Simulation summary

WAs2O7 [P21/c]; r²SCAN+U; ρ: 4.48 g/cc; decomposition energy ΔE_d (compound minus competing phases): 72 meV per atom
C1 La32 Te23 [I-4], NM calculation; r²SCAN+rVV10; ρ: 7.03 g/cc; atomisation energy per atom: 5.06 eV per atom; density of states at the Fermi level: 0.414 per eV per atom
lanthanum(III) molybdate [C2/c]; r²SCAN+U; incompressibility: 59 GPa
Al19 Cu6 Se32 [P-42m]; r²SCAN; E_f: -0.89 eV per atom
SrHgS2 [Pnnm]; HSE; calculated VBM–CBM gap: 3.54 eV
K4 Na2 O6 [Pbca]; r²SCAN; STH binding energy: 1.06 eV; self-trapped hole level depth: 2.25 eV
In1 S3 Se1 Sm1 Sr1 [Pnma]; the study of doping limits (r²SCAN+rVV10, against HSE06's band edges); n-type Fermi-level pinning position below the conduction band edge: 0.79 eV; p-type Fermi level limit above E_v: 1.07 eV; lower of the n-type and p-type doping limits: 0.79 eV
alpha-titanium phosphate (Ti(HPO4)2·H2O); r²SCAN+rVV10; average volume per atom: 9.8 Å³ per atom [experiment: volume 10.18 Å³/atom (diffraction)]
CeNi4Si [Cmmm], (110) surface; RPBE; RPBE ΔE_ads(*N): -1.40 eV
Ge5 N10 O6 Re4 Zn3 [R3m]; r²SCAN; E_f: -0.71 eV per atom
Co3 Ga1 Lu2(10-12) surface [P63/mmc]; RPBE; RPBE molecular adsorption energy of N2: -0.65 eV
Mg1 O3 Zn2 [Cmc21]; r²SCAN; average volume per atom: 11.8 Å³ per atom
La2 Mn3 O9 [C2/m]; r²SCAN; average volume per atom: 11.5 Å³ per atom
Al8CO4N4 [P1]; HSE; calculated direct band gap: 4.90 eV
RbLa4As2Te3 [R-3m]; r²SCAN; total magnetic moment per atom: 0.00 μB per atom
Ca8(HTe)(OH)15 [Cm]; r²SCAN+rVV10; exfoliation energy (E_exf): 13.0 meV/Å^2